{"formula": "PbRhCl₆ (lead rhodium chloride)", "sg": "R3̄m", "xc": "PBEsol", "average DOS within approximately ±0.2 eV of the Fermi level [states/eV per atom]": 0.501, "C11 [GPa]": 3.02, "C12 [GPa]": 1.29, "C13 [GPa]": 3.67, "C33 [GPa]": 68.93, "C44 [GPa]": 2.42}
{"formula": "In2TeS", "sg": "Pmn21", "case": "+2% uniaxial strain along [001], other dimensions held", "xc": "PET-OMat-S (machine-learned potential)", "energy relative to the unstrained structure [meV per atom]": 3.059, "uniaxial tensile stress (negative in compression) [GPa]": 1.510}
{"formula": "Mg₂LiGaS₄ (magnesium lithium gallium sulfide)", "sg": "I4̄2m", "xc": "PET-MAD-S 1.6 (machine-learned potential)", "wavenumber of the lowest-lying optical phonon at the Brillouin zone centre (negative if imaginary) [cm^-1]": 124.3}
{"formula": "KCuCl₂ (potassium copper chloride)", "sg": "I4̄2d", "case": "-1.5% biaxial strain in the (001) plane", "xc": "PBEsol", "cell volume per atom [Å3/atom]": 23.3}
{"formula": "Rb₃K₃OTe₂", "sg": "Fmm2", "xc": "BEEF-vdW", "cell volume per atom [Å3/atom]": 38.3}
{"formula": "Hg2SnSiAs4", "sg": "I-42m", "xc": "r2SCAN", "calculated density [g cm⁻³]": 6.698, "mean nearest-neighbour distance [Å]": 2.485, "unit-cell parameter a [Å]": 5.854, "cell length c [Å]": 12.27, "average nearest-neighbor distance at the 4-coordinate Si site [Å]": 2.390}
{"formula": "intermetallic Mo₂W₅", "sg": "R3̄m", "xc": "EAM (force field)", "C44 [GPa]": 149.2, "Poisson's ratio (Voigt–Reuss–Hill average)": 0.285, "longitudinal acoustic velocity (polycrystalline average) [km s⁻¹]": 5.438, "vt (polycrystal) [km s⁻¹]": 2.982, "Debye characteristic temperature from elastic data [K]": 393.7}
{"formula": "WC-type ruthenium monoboride", "case": "-2% biaxial strain in the (10-10) plane", "xc": "HSE06", "remark": "without LO-TO splitting", "highest-frequency Γ mode without LO–TO splitting [cm^-1]": 590}
{"formula": "intermetallic CdMnSn", "sg": "P4/nmm", "xc": "r²SCAN+rVV10", "remark": "not the ground state", "average DOS within approximately ±0.4 eV of the Fermi level [states/eV per atom]": 0.517, "highest phonon frequency at q = 0 for the cell used in the calculation [cm^-1]": 200.7, "largest atomic spin magnetic moment [Bohr magnetons]": 4.042}
{"formula": "BiSbGeO5", "sg": "Cm", "xc": "PBEsol", "low-frequency dielectric constant": 36.4}
{"formula": "RbPtO6I", "sg": "P312", "case": "+1.6% biaxial strain in the (11-20) plane", "xc": "HSE06", "computed smallest direct gap [eV]": 3.791}
{"formula": "NaLiZnSeS", "sg": "Cm", "xc": "HSE06", "bulk modulus [GPa]": 38}
{"formula": "PtIr₂Si₄ (platinum iridium silicide)", "sg": "R3̄m", "case": "at 3 GPa", "xc": "optB88-vdW", "computed bandgap energy [eV]": 0.00}
{"formula": "ordered CdS₀.₂Se₀.₄Te₀.₄", "sg": "R3m", "xc": "r²SCAN+SOC", "remark": "doubtful: it includes the strain energy of another functional's geometry", "ΔHf [eV atom⁻¹]": -0.54}
{"formula": "CaPdAuP₂ (calcium palladium gold phosphide)", "sg": "I4̄m2", "xc": "WC", "cell volume per atom [Å3/atom]": 17.5}
{"formula": "intermetallic CdPt₂In", "sg": "Pmm2", "xc": "PBEsol", "remark": "without LO-TO splitting", "highest-frequency Γ mode without LO–TO splitting [cm^-1]": 177}
{"formula": "CuSiO₃ (copper(II) metasilicate)", "sg": "Pmma", "case": "+1.5% uniaxial strain along [010]", "xc": "PET-OMat-S+D3(BJ) (machine-learned potential)", "remark": "not the ground state", "wavenumber of the lowest-lying optical phonon at the Brillouin zone centre (negative if imaginary) [cm^-1]": 72.09}
{"formula": "Ba₃As₅PN₈O₆", "sg": "P1", "xc": "PBEsol", "remark": "doubtful: the cell isn't fully relaxed", "bulk modulus [GPa]": 73}
{"formula": "alpha-AgGaO2", "sg": "R-3m", "xc": "PET-OMAD-S+D3(BJ) (machine-learned potential)", "cell volume per atom [Å3/atom]": 11.7, "experiment": "AgGaO2 (Pna21): volume = 13.59 Å³/atom (293 K, diffraction)"}
{"formula": "ordered In₀.₂₅Ga₀.₇₅P₀.₇₅As₀.₂₅", "sg": "R3m", "case": "-0.5% biaxial strain in the (0001) plane", "xc": "r2SCAN", "remark": "without LO-TO splitting", "highest-frequency Γ mode without LO–TO splitting [cm^-1]": 372}
{"formula": "β-gallium monoselenide", "case": "started as P63/mmc", "xc": "PET-OMAD-S+D3(BJ) (machine-learned potential)", "ΔHf [eV atom⁻¹]": -0.52, "experiment": "GaSe (phase not stated): formation enthalpy = -161.2 kJ/mol, or -0.8354 eV/atom"}
{"formula": "Ta₂Ti₃CN₄", "sg": "P6̄m2", "xc": "HSE06", "computed bandgap energy [eV]": 0.00}
{"formula": "Sr₂CaSb₂ (strontium calcium antimonide)", "sg": "Cmc2₁", "xc": "HSE06", "computed smallest direct gap [eV]": 1.873}
{"formula": "LaY₃Se₈ (lanthanum yttrium selenide)", "sg": "Cm", "xc": "PBEsol", "mean high-frequency relative permittivity": 8.906, "polarization-averaged long-wavelength refractive index": 2.984}